Computed values

[DFT (LDA)] monoclinic ordered Ga0.6Al0.4P [Cm, #8], neutral aluminum-on-gallium antisite (site 1 of 3), simulation box of 30 atoms: theoretical widest gap near the Fermi level = 1.392 eV, theoretical gap between filled and empty levels = 1.392 eV
[DFT-HSE06] trigonal La1 O3 Y1 [P3m1, #156], neutral lanthanum vacancy, simulation box of 30 atoms: theoretical widest gap near the Fermi level = 4.985 eV, theoretical gap between filled and empty levels = 0.215 eV, net spin moment of the cell = 3 μB, largest spin moment on one atom = 0.313 μB
[r2SCAN+D4] orthorhombic Ba1 N8 Si6 [Imm2, #44], carbon at the nitrogen position (site 1 of 3), dopant: C, 6.25%: theoretical widest gap near the Fermi level = 2.459 eV, theoretical gap between filled and empty levels = 1.053 eV
[mBJ] tetragonal B2 N1 P1 [P-4m2, #115], oxygen at the nitrogen position, substitution level 1/8 (remark: doubtful): theoretical widest gap near the Fermi level = 0.910 eV
[HSE06@PBE] SnHf2SiO8 [Immm]: theoretical widest gap near the Fermi level = 3.946 eV, theoretical gap between filled and empty levels = 3.946 eV
[HSE06@PBE] trigonal ordered W0.5Mo0.5S0.5Te1.5 [P3m1, #156], neutral sulfur vacancy, simulation box of 24 atoms: theoretical widest gap near the Fermi level = 0.509 eV, theoretical gap between filled and empty levels = 0.509 eV
[DFT-HSE06] Zr3HfO8 [Amm2], neutral O vacancy (site 6 of 6), 24-atom cell: theoretical widest gap near the Fermi level = 3.461 eV, theoretical gap between filled and empty levels = 2.002 eV
[DFT-HSE06] Sc4AlN5 [C2/m], neutral Al-on-Sc antisite (site 1 of 2), 30-atom cell: theoretical widest gap near the Fermi level = 1.483 eV, theoretical gap between filled and empty levels = 1.483 eV
[HSE06@PBE] monoclinic ordered Hf0.5Zr0.5O2 [Pc, #7], neutral oxygen vacancy (site 1 of 4), simulation box of 24 atoms: theoretical widest gap near the Fermi level = 3.157 eV, theoretical gap between filled and empty levels = 2.076 eV
[DFT-PBE] monoclinic ordered Cd0.25Zn0.75S0.75Se0.25 [Cm, #8], ε_biaxial = +1.6%, strain plane (001) in the ordered-cell basis: theoretical widest gap near the Fermi level = 1.422 eV, theoretical gap between filled and empty levels = 1.422 eV
[r2SCAN+D3(BJ)] Sn4S7Se [P1], Te substituting for S (site 4 of 7), 1 in 14: theoretical widest gap near the Fermi level = 1.025 eV, theoretical gap between filled and empty levels = 1.025 eV
[HSE06@PBE] trigonal ordered Mg0.5Zn0.5O [P3m1, #156], neutral interstitial magnesium, simulation box of 36 atoms: theoretical widest gap near the Fermi level = 1.790 eV, theoretical gap between filled and empty levels = 1.790 eV [measured: Mg0.5Zn0.5O (alloy, P63mc): band gap = 4.5 eV (film)]
[r2SCAN+D3(BJ)] orthorhombic Cl4 N4 Sn1 Ti1 Zr2 [Fmm2, #42], hafnium at the zirconium position, substitution level 1/6: theoretical widest gap near the Fermi level = 1.661 eV, theoretical gap between filled and empty levels = 1.661 eV
[DFT-HSE06] orthorhombic ordered Ge0.75Si0.25O2 [Cmmm, #65]: theoretical widest gap near the Fermi level = 3.766 eV, theoretical gap between filled and empty levels = 3.766 eV
[HSE06@PBE] cubic ordered ZnTe0.25Se0.75 [P-43m, #215]: theoretical widest gap near the Fermi level = 1.829 eV, theoretical gap between filled and empty levels = 1.829 eV
[HSE06@PBE] trigonal ordered Ga0.5Al0.5B2N3 [P3m1, #156], lead at the aluminum position, substitution level 1/4: theoretical widest gap near the Fermi level = 1.423 eV, theoretical gap between filled and empty levels = 1.346 eV, net spin moment of the cell = 1 μB, largest spin moment on one atom = 0.169 μB
[rev-vdW-DF2] monoclinic ordered GaP0.5As0.5 [Cm, #8], sulfur at the phosphorus position (site 2 of 2), dopant: S, 25%: theoretical widest gap near the Fermi level = 0.544 eV, theoretical gap between filled and empty levels = 0.000 eV [measured: undoped GaP0.5As0.5 (alloy, F-43m): band gap = 2.0 eV (300 K)]
[DFT-PBE] trigonal ordered MgS0.25Te0.75 [P3m1, #156]: theoretical widest gap near the Fermi level = 1.850 eV, theoretical gap between filled and empty levels = 1.850 eV
[r2SCAN+rVV10] layered Li2MnO3, nitrogen at the oxygen position (site 2 of 2), substitution level 1/18: theoretical widest gap near the Fermi level = 1.148 eV, theoretical gap between filled and empty levels = 1.060 eV [measured: undoped Li2MnO3 (C2/m): band gap = 2.17 eV (powder, diffuse reflectance)]
[PBE0] orthorhombic Ge1 O2 [Cmmm, #65], at a (110) biaxial strain of +0.75%: theoretical widest gap near the Fermi level = 3.601 eV, theoretical gap between filled and empty levels = 3.601 eV [measured: unstrained Ge1 O2 (rutile, P42/mnm): band gap = 4.68 eV (10 K, optical absorption)]
[DFT (LDA)] anatase-type ZrO2 [I41/amd], N substituting for O, 1 in 20: theoretical widest gap near the Fermi level = 2.533 eV, theoretical gap between filled and empty levels = 0.386 eV [measured: ZrO2 (phase not stated): band gap = 5.8 eV (gate oxide)]
[DFT-PBEsol] 2H-WSSe, bromine at the selenium position, substitution level 1/8: theoretical widest gap near the Fermi level = 0.434 eV, theoretical gap between filled and empty levels = 0.000 eV [measured: WSSe (P3m1): optical gap = 1.89 eV (film, 1 layer, 4 K, reflectance contrast and photoluminescence)]
[r2SCAN+D4] tetragonal ordered K0.5Na0.5MgAs [P4mm, #99], neutral potassium vacancy, simulation box of 24 atoms: theoretical widest gap near the Fermi level = 1.629 eV, theoretical gap between filled and empty levels = 0.000 eV
[GFN1-xTB (tight binding)] Mo1 S5 Se1 W2, two-dimensional structure: theoretical widest gap near the Fermi level = 1.873 eV, theoretical gap between filled and empty levels = 1.873 eV
[DFT-PBEsol] Cd5SeTe4 [Cm], neutral Te interstitial, 30-atom cell: theoretical widest gap near the Fermi level = 0.568 eV, theoretical gap between filled and empty levels = 0.568 eV [measured: undoped Cd5SeTe4 (alloy, F-43m): band gap = 1.43 eV (photoluminescence)]
[DFT-PBE] SrTiO3 [P4/mmm], Cl substituting for O (site 2 of 2), under +1.5% of biaxial strain in the (001) plane, 1 in 18: theoretical widest gap near the Fermi level = 1.874 eV, theoretical gap between filled and empty levels = 0.000 eV [measured: undoped SrTiO3 (Pm-3m): band gap = 3.2 eV (bulk)]
[PBE+D4] Al2Se3 [R3], neutral Se vacancy (site 3 of 4), 40-atom cell (remark: doubtful): theoretical widest gap near the Fermi level = 0.647 eV [measured: undoped Al2Se3 (defect wurtzite, P63mc): band gap = 3.1 eV (300 K)]
[DFT-PBEsol] monoclinic Hf2 O7 Y2 [C2/m, #12], neutral oxygen vacancy (4-fold site), simulation box of 33 atoms: theoretical widest gap near the Fermi level = 2.599 eV, theoretical gap between filled and empty levels = 1.943 eV
[DFT-PBEsol] orthorhombic ordered Ge0.5Si0.5O2 [Cmmm, #65], neutral oxygen vacancy (next to 2 Ge and 1 Si), biaxially strained by -1.5% in the (001) plane (tetragonal {001}), cell of 24 atoms: theoretical widest gap near the Fermi level = 2.106 eV, theoretical gap between filled and empty levels = 2.106 eV
[DFT (LDA)] rhombohedral ordered Sc0.6In0.2Al0.2N [R3m, #160], cobalt at the aluminum position, substitution level 1/4: theoretical widest gap near the Fermi level = 0.951 eV, theoretical gap between filled and empty levels = 0.951 eV
[r2SCANh] rhombohedral Ga1 In1 O4 Zn1 [R3m, #160], cadmium at the gallium position, substitution level 1/4: theoretical widest gap near the Fermi level = 1.853 eV, theoretical gap between filled and empty levels = 0.000 eV, net spin moment of the cell = 1 μB, largest spin moment on one atom = 0.304 μB [measured: undoped Ga1 In1 O4 Zn1 (R-3m): band gap = 3.27 eV (powder, optical gap)]
[DFT-PBEsol] beta-BeO, nitrogen at the oxygen position, dopant: N, 6.25%: theoretical widest gap near the Fermi level = 5.678 eV, theoretical gap between filled and empty levels = 0.713 eV [measured: undoped BeO (wurtzite, P63mc): band gap = 10.5 eV (approximate value)]